Q: What does B1WC give for CdAg₂SiS₄ (Pmn2₁) (-0.8% (010) biaxial strain)?
A: The calculated lowest direct bandgap is 2.144 eV.
Experimentally, unstrained CdAg2SiS4 (Pmn21) has a band gap of 2.56 eV (powder, diffuse reflectance).

Q: What does LMBJ give for ZnCd₃O₄ (Pm)?
A: The calculated lowest direct bandgap is 1.805 eV.
Experiment gives ZnCd3O4 (alloy, Fm-3m) an optical gap of 2.8 eV.

Q: What does AM05 give for NbAlO₄ (I4₁md) ([001]–[100] shear strain: +0.75%)?
A: The calculated lowest direct bandgap is 1.907 eV.

Q: What does CAM-B3LYP give for GeSi₃ (Pmma) (uniaxially strained by -1% along [100])?
A: The calculated lowest direct bandgap is 3.925 eV.

Task: estimate the HSE06 result for chalcopyrite GaCuSe₂ (I4̄2d) (+2.25% (110) biaxial strain).
Answer: calculated lowest direct bandgap 1.240 eV, strain energy E_s 8.604 meV per atom and average in-plane normal stress (+ tensile, − compressive) 2.706 GPa
As measured, unstrained GaCuSe2 (I-42d) has a band gap of 1.7 eV (experimental value quoted from Samanta).

Q: What does LDA give for ZrS₂ (R3̄m) (pressurized to 2 GPa)?
A: The calculated lowest direct bandgap is 1.266 eV.

Q: What does DD-r2SCANH give for fergusonite LuNbO4 (C2/c) (+2.4% uniaxial strain along [100])?
A: The calculated lowest direct bandgap is 6.193 eV.

Q: What does HSE06 give for Sc₂CS (I4̄2d)?
A: The calculated lowest direct bandgap is 2.005 eV.